DFT results

[PBEsol] tetragonal Cs2CuBiBr6 (space group P4/mmm): density = 5.026 g/cm3, mean nearest-neighbour distance = 2.875 Å, unit-cell parameter a = 5.598 Å, c lattice constant = 10.73 Å, average Br-site bond length (2 nearest neighbors) = 2.760 Å
[r²SCAN] trigonal ordered Si0.5Ge0.5 (space group P-3m1): lowest optical phonon frequency at Γ (imaginary shown as negative) = 83.78 cm⁻¹
[MACE-MPA-0 (machine-learned potential)] rhombohedral TiSi5N8 (space group R-3m): lowest optical phonon frequency at Γ (imaginary shown as negative) = 122.5 cm⁻¹
[PBE] rhombohedral Rb2Cs2PBr (space group R-3m), lattice fixed to that of Rb2Cs2PCl: mean nearest-neighbour distance = 3.452 Å, average Br-site bond length (8 nearest neighbors) = 3.771 Å
[r²SCAN] Sn2GeGa5 (space group P3m1): N(E) within ~0.2 eV of EF = 0.397 states/eV per atom
[r²SCAN] trigonal HfSi2C2Sn (space group P3m1) (remark: doubtful: it includes the strain energy of another functional's geometry): enthalpy of formation = 0.41 eV atom⁻¹
[PET-OMat-S (machine-learned potential)] trigonal W2N (ditungsten nitride) (space group P-31m), +1% biaxial strain parallel to (0001): V/N = 12.5 A^3/atom
[EAM (force field)] TaCuAl10 (space group R-3), +2% uniaxial strain along [0001]: total energy per atom referenced to zero strain = 1.703 meV per atom, tension-positive uniaxial stress = 1.627 GPa
[LDA] rhombohedral ordered LaAg2In0.5Ga0.5 (space group R-3m): unit-cell parameter a = 4.922 Å, c lattice constant = 24.17 Å, density = 8.781 g/cm3, mean nearest-neighbour distance = 2.994 Å
[PBE] In3AlP2As2 (space group R3m), -0.75% uniaxial strain along [1-100]: V/N = 26.3 A^3/atom
[optB88-vdW] CdSn2GeO4 (space group Cm), at 3 GPa: theoretical bandgap energy = 0.76 eV
[CHGNet 0.3.0 (machine-learned potential)] rhombohedral K4ZnP2 (space group R-3m), under biaxial strain of +1% in the (0001) plane, other dimensions fixed: total energy per atom referenced to zero strain = 0.643 meV per atom, mean in-plane stress σ∥ (positive = tensile) = 0.305 GPa
[r²SCAN] skutterudite cobalt triantimonide: V/N = 23.2 A^3/atom; vs expt.: volume 23.69 Å³/atom (diffraction)
[PBEsol] monoclinic RhCo7 (space group C2/m), uniaxial [001] strain of +1%: net magnetization = 1.54 μB/atom
[r²SCAN] Sc2Si2O7 (space group P21/m) (remark: without LO-TO splitting): highest phonon wavenumber at q = 0 (without LO–TO splitting) = 1066 cm⁻¹
[PET-MAD-S 1.6 (machine-learned potential)] RhCuAl6 (space group P-6m2), at 2.5 GPa: V/N = 14.9 A^3/atom
[vdW-DF-C09] rhombohedral GeZnSn2O6 (space group R3): reciprocal of the direction-averaged inverse hole effective mass = 1.742 m0
[PBEsol] orthorhombic Sr2PdO3 (space group Immm), uniaxial [001] strain of -1%: V/N = 14.7 A^3/atom; vs expt.: unstrained Sr2PdO3 (Immm): volume 15.05 Å³/atom (diffraction)
[PBE] W2VN3 (space group Pmn21), on the lattice of Nb2VN3: mean nearest-neighbour distance = 2.159 Å, average W-site bond length (6 nearest neighbors) = 2.189 Å
[PBEsol] orthorhombic Ti3Sn (space group Cmcm), uniaxial [010] strain of +2%, laterally clamped: N(E) within ~0.2 eV of EF = 0.941 states/eV per atom, total energy per atom referenced to zero strain = 2.792 meV per atom, tension-positive uniaxial stress = 3.763 GPa
[HSEsol] WMoS4, sheet, +1.5% biaxial strain in its plane: electron affinity (EA) = 4.15 eV
[PBE] rhombohedral ordered NaCl0.5Br0.5 (space group R-3m): V/N = 25.6 A^3/atom
[PBEsol] monoclinic ordered Sn0.5Si0.5O2 (space group P21), uniaxial [100] strain of +1.2%: V/N = 14.8 A^3/atom
[WC] ScGa2AlO6 (space group R3): average electron effective mass = 0.37 m0
[LDA] hexagonal BiSe (bismuth monoselenide) (space group P63/mmc): bulk modulus B = 64 GPa
[LDA] cubic BP (boron phosphide) (space group F-43m), lattice fixed to that of BAs: average high-frequency dielectric constant = 9.383, n∞ (orientational average) = 3.063, optical birefringence (extraordinary minus ordinary) = 0.000; vs expt.: unstrained BP (F-43m): electronic permittivity 7.8 (300 K); unstrained BP (zincblende, F-43m): refractive index 3.1 (visible range)
[HSE06@PBE] trigonal Sn2PbSeTe2 (space group P3m1) (remark: doubtful: the step to a band edge, which was taken from another method's bands, may not hold here): theoretical lowest direct bandgap = 0.228 eV
[PBE] rhombohedral GeSi3C (space group R3m): V/N = 17.0 A^3/atom
[HSE06] CuTe2I, two-dimensional crystal: theoretical lowest direct bandgap = 2.064 eV
[PET-MAD-S 1.6 (machine-learned potential)] rhombohedral ordered LiTa0.5Nb0.5O3 (space group R3), -1.6% biaxial strain parallel to (0001): V/N = 10.3 A^3/atom
[PBEsol+D3] tetragonal ordered InP0.5As0.5 (space group P-4m2): lowest optical phonon frequency at Γ (imaginary shown as negative) = 52.25 cm⁻¹
[PBEsol] tetragonal Mg2AgSn2 (space group I41/amd), +0.75% biaxial strain parallel to (100): V/N = 23.3 A^3/atom